Calculated properties

PBEsol predicts that ZnGeO3 (space group Amm2) (+3% uniaxial strain along [010]) has a calculated smallest direct gap of 1.391 eV. HSE06 gives Mg5SSe4 (space group I4/mmm) a calculated smallest direct gap of 3.002 eV. HSE06 predicts that 8H-zinc sulfide (space group P63mc, #186) (-3.6% biaxial strain in (10-10), no Poisson relaxation) has a calculated smallest direct gap of 3.587 eV, an energy relative to the unstrained cell of 30.46 meV/atom and a mean in-plane stress, positive in tension of -7.296 GPa. In experiments on unstrained ZnS (8H, P63mc), the band gap is 3.83 eV. HSE06 gives B3N2As (space group I-4m2, #119) (P = 5 GPa) a calculated smallest direct gap of 1.956 eV. evGW@r2SCAN gives Sc2Se2Te (space group Immm) (+0.5% biaxial strain in the (100) plane) a calculated smallest direct gap of 3.051 eV. HSE06 predicts that NaCuAl2Se4 (space group I-4, #82) has a calculated smallest direct gap of 2.680 eV. WC predicts that tungsten trioxide (space group P21/c, #14) (shear strain of +2.4% between the [001] and [010] directions) has a calculated smallest direct gap of 1.540 eV. Experimentally, unstrained WO3 (monoclinic, P21/c) has a band gap of 2.8 eV. RS-DDH predicts that Tl2ICl (space group Amm2, #38) (+1% biaxial strain in (001), no Poisson relaxation) has a calculated smallest direct gap of 2.656 eV. HSE06 gives Al2B3N5 (space group I-4m2) (-2% biaxial strain in the (100) plane) a calculated smallest direct gap of 4.360 eV, an energy relative to the unstrained cell of 15.56 meV/atom and a mean in-plane stress, positive in tension of -16.85 GPa. LAK predicts that scandium niobate (space group I41/amd, #141) has a calculated smallest direct gap of 4.168 eV. In the lab, ScNbO4 (monoclinic wolframite-type, P2/c) shows a band gap of 4.8 eV (powder, UV-vis diffuse reflectance). HSE06 predicts that Cu2HgGeSe2Te2 (space group Fmm2) (remark: doubtful) has a calculated smallest direct gap of 0.312 eV. HISS+SOC gives Ga5Al2PAs6 (space group R3m) a calculated smallest direct gap of 2.121 eV and a hole mass (harmonic mean over directions) of 0.193 m_e. WC gives LiLa2AuO2Se2 (space group P-4m2, #115) a calculated smallest direct gap of 1.109 eV. r2SCAN gives GaIn2AlN4 (space group I-4, #82) a calculated smallest direct gap of 1.362 eV. M08-HX predicts that La4Se3SCl4 (space group Pm, #6) has a calculated smallest direct gap of 4.388 eV. HSE06 predicts that Na2HgSiSe4 (space group I-42m) has a calculated smallest direct gap of 2.536 eV. HSE12s predicts that MgCdZnS3 (space group R3m, #160) (-2% [11-20] uniaxial strain) has a calculated smallest direct gap of 2.910 eV. sX-LDA predicts that BaSeI (space group Immm, #71) has a calculated smallest direct gap of 2.671 eV. HSE06 predicts that ZnTlAlSe3Te (space group P1, #1) ((001) plane strained biaxially by -1%) has a calculated smallest direct gap of 1.340 eV, an energy relative to the unstrained cell of 1.051 meV/atom and a mean in-plane stress, positive in tension of -0.605 GPa. DD-r2SCANH+SOC predicts that K2TaNbO6 (space group Imm2, #44) ((010) plane strained biaxially by +1%) has a calculated smallest direct gap of 4.314 eV. HSE06 predicts that PbSi5C6 (space group P-4m2, #115) has a calculated smallest direct gap of 1.716 eV. HSE06 predicts that HfTiSi2S8 (space group I-4m2) (-2.25% uniaxial strain along [100]) has a calculated smallest direct gap of 2.067 eV. MS0 predicts that hexagonal delafossite ScCuO2 has a calculated smallest direct gap of 2.534 eV. In the lab, ScCuO2 (3-layer polytype, R-3m) shows an optical gap of 3.88 eV (powder, UV-vis absorption spectra). rMS-RPBEl gives LaAlSe2 (space group P21, #4) (keeping the LaGaSe2 lattice) a calculated smallest direct gap of 0.705 eV. HSE06 gives Sc4La3BiO12 (space group P1, #1) ((001) plane strained biaxially by -2%) a calculated smallest direct gap of 4.648 eV. rev-vdW-DF2 gives ScInN2 (space group I41/amd, #141) ((001) plane strained biaxially by +1.5%) a calculated smallest direct gap of 1.673 eV. PBEsol gives MgHgBeS3 (space group Imm2, #44) a calculated smallest direct gap of 1.527 eV. PBEsol gives LiNa2CuO2 (space group I4/mmm, #139) a calculated smallest direct gap of 1.938 eV. v2-sregTM gives NaAgHgGeSSe3 (space group P1, #1) a calculated smallest direct gap of 0.615 eV. HSE12 predicts that InAl3AsSb3 (space group P3m1, #156) (keeping the InGa3AsSb3 lattice) has a calculated smallest direct gap of 0.508 eV. HSE06 predicts that MgCd2Te3 (space group P3m1) has a calculated smallest direct gap of 1.909 eV. vdW-DF3-opt1 predicts that Cs2NaSbSe4 (space group I-42m, #121) has a calculated smallest direct gap of 1.445 eV.